* Sc2O2S (P63/mmc), (10-10) surface: r2SCAN ionisation energy 6.0 eV
* AlB$_{2}$ (P6/mmm, no. 191): r2SCAN magnetization M 0.0 μ_B/atom
* 1T-TiTe$_{2}$ (P$\bar{3}$m1, no. 164): r²SCAN+D4 ionisation energy of a free-standing layer 4.93 eV, ΔE$_{vac}$ across an isolated layer 0.00 eV, calculated bandgap difference ΔE$_{g}$ (isolated layer minus bulk crystal) 0.00 eV, total magnetic moment per area of an isolated single layer 0 μB per nm²
* SrThN2 (R-3m): r2SCAN average volume per atom 18 Å³/atom
* KLuSnO4 (Pnma): HSE06 calculated band gap 3.8 eV
* vacancy-ordered double perovskite Cs$_{2}$HfBr$_{6}$: r²SCAN+rVV10 magnetization M 0.0 μ_B/atom
* NdRhSn$_{2}$ (Cmcm, no. 63): r2SCAN calculated density 8.78 g/cm^3, decomposition energy (negative if stable) 15 meV/atom, N(E$_{F}$) 0.36 per eV per atom
* HfIrSn (P$\bar{6}$2m, no. 189), compare: structure: PBEsol against the same structure relative energy ΔE$_{PBEsol}$ referenced to the lower-energy structure reported for the trial -16 meV/atom
* KAs$_{4}$O$_{6}$I (P6/mmm, no. 191): HSE06 calculated smallest direct gap 4.12 eV
* YSnGe (Cmcm): r2SCAN magnetization M 0.0 μ_B/atom
* KRu$_{2}$As$_{2}$ (I4/mmm, no. 139): r²SCAN+rVV10 average volume per atom 21 Å³/atom
* PbHfO$_{3}$ (R3c, no. 161): HSE06 calculated smallest direct gap 4.08 eV; vs experiment: PbHfO3 (perovskite, Pbam): band gap = 3.4 eV (optical measurement)
* (111) ZrHg$_{3}$ surface (Pm$\bar{3}$m, no. 221): PBE work function Φ 4.1 eV
* CdAl$_{2}$Te$_{4}$ (I$\bar{4}$2m, no. 121): HSE06+D3 magnetization M 0.0 μ_B/atom
* Sc$_{2}$Ir (I4/mmm, no. 139): PBE magnetization M 0.0 μ_B/atom
* BeCN$_{2}$ (Pnma, no. 62): HSE06 calculated band gap 2.1 eV
* GaAs strained by +0% and capped with Al$_{2}$Ga$_{2}$PAs$_{3}$, cation layer first: PBEsol abs(ε$_{barrier}$) 0.817 %
* TlMgCl$_{3}$ (Pnma, no. 62): r2SCAN ion-clamped dielectric constant (r²SCAN) 3.56
* Cu with 0.15% Zr, 120 nm grains and Σ5(310) boundaries: PBE segregation energy in McLean's isotherm residual solute content in the grains 0.054 at%
* orthorhombic SrPbO3 (Pnma): r²SCAN+rVV10 calculated density 7.80 g/cm^3, decomposition energy (negative if stable) -36 meV/atom, cohesive energy E$_{c}$ 4.72 eV/atom; vs experiment: density = 7.828 g/cm³ (perovskite, from unit-cell volume)
* YScNi (Pnma, no. 62), H in an interstitial position: r2SCAN binding energy of an extra hydrogen atom to the host lattice 0.90 eV, relaxation volume of one H interstitial 2.2 Å3, ΔM$_{tot}$ of the cell on adding one H atom 0.00 Bohr magnetons
* (110) half-Heusler LuPdSb surface: r²SCAN+rVV10 surface energy σ 1.5 J/m2
* AgGaSnS$_{4}$ (I$\bar{4}$, no. 82): DD-RSH-CAM with spin-orbit coupling calculated band gap 3.0 eV
* Zr$_{4}$N$_{5}$ (C2/m, no. 12): r2SCAN calculated density 6.07 g/cm^3, decomposition energy (negative if stable) -6 meV/atom, cohesive energy E$_{c}$ 7.03 eV/atom, N(E$_{F}$) 0.22 per eV per atom
* Ca$_{3}$Si$_{4}$ (P$\bar{4}$m2, no. 115): r2SCAN calculated density 2.50 g/cm^3, decomposition energy (negative if stable) 44 meV/atom, cohesive energy E$_{c}$ 4.05 eV/atom, N(E$_{F}$) 0.42 per eV per atom
* Na$_{2}$(BH$_{4}$)Cl (P$\bar{4}$m2, no. 115): r2SCAN magnetization M 0.0 μ_B/atom
* ScCuZnP$_{2}$ (P3m1, no. 156): r²SCAN+rVV10 calculated density 4.87 g/cm^3, decomposition energy (negative if stable) -23 meV/atom, cohesive energy E$_{c}$ 4.25 eV/atom
* ErOsSi (P4/nmm): r2SCAN ΔE$_{f}$ -0.7 eV/atom
* fourfold-coordinated vacancy adjacent to one Al dopant in polar HfO$_{2}$ at Δμ(O) = −3 eV: r²SCAN (Freysoldt) relaxation energy (1st e⁻) 1.13 eV, optical ionisation energy of the first captured electron 2.96 eV, effective electron correlation energy U 0.278 eV, E$_{B}$ 0.721 eV
* Cu$_{6}$ZnGa (Fm$\bar{3}$m, no. 225): r2SCAN ΔE$_{f}$ -0.1 eV/atom
* Pt$_{3}$Sn overlayer on Ru(0001) (160 °C, 100 Pa): PBE minimum exchange energy with the second layer 1.07 eV, energy barrier for O + H 0.47 eV, energy barrier for the OH + H reaction 0.34 eV, log10 of the cleaning time in s -0.09
* NV⁻ in diamond (ε = (+1.5, −0.5, 0)%, [¹³C] = 0.5%): PBE (216 sites) and PyCCE Fermi contact hyperfine coupling a of ¹³C at C1 112 MHz, number of nuclear quantum memories per colour centre 0.177, Ramsey coherence time T$_{2}$* 3.98 µs